First-principles data

| Compound | Symmetry | System | Functional | Remark | Result | observed |
|---|---|---|---|---|---|---|
| β-iron monoboride | Pnma | - | GGA-PBEsol | - | average DOS within approximately ±0.2 eV of the Fermi level 0.800 states/eV per atom; spin polarisation in the vicinity of the Fermi level -72.15 %; highest spin moment of any atom 1.246 Bohr magnetons | ordered moment = 1.1 μB (for Fe, 4 K, magnetisation) |
| TiNb7N8 | Cmmm | - | WC | - | average DOS within approximately ±0.4 eV of the Fermi level 0.449 states/eV per atom | - |
| TaW | P3m1 | - | GGA-PBEsol | - | theoretical E_gap 0.00 eV | - |
| FeB4 | Pnnm | -1.5% biaxial strain in the (010) plane | GGA-PBEsol | - | a 4.401 Å; unit-cell edge length b 5.300 Å; cell length c 2.947 Å; ρ_calc 4.787 g/cm^3; average nearest-neighbor distance ⟨d_NN⟩ 1.758 Å; distance from boron to the closest atom in its first coordination shell 1.701 Å | FeB4 (Pnnm): a = 4.579, b = 5.298, c = 2.999 Å (diffraction, on the paper's own axes) |
| RuSe2 | P-3m1 | - | r2SCAN+D3(BJ)-ATM | - | average DOS within approximately ±0.2 eV of the Fermi level 1.205 states/eV per atom; avg. Fermi velocity v_F 2.897 10⁵ m/s; modulus of rigidity (Hill average) 19.01 GPa; E_Hill 51.77 GPa; energy relative to the pyrite phase 340.0 meV/atom; polycrystalline Poisson's ratio ν (Hill average) 0.361 | - |
| Sn2Ge2SeTe3 | - | sheet, -0.8% biaxial strain in its plane | HSE03 | doubtful: the step to a band edge, which was taken from another method's bands, may not hold here | theoretical minimum direct energy gap 0.421 eV | - |
| AlNb2Mo3Co7 | R3m | - | GGA-PBEsol | - | formation enthalpy -0.15 eV atom⁻¹ | - |
| HfZrO4 | Pmmn | -3% biaxial strain in the (001) plane, other dimensions held | HSE06@PBE | - | theoretical minimum direct energy gap 6.471 eV | - |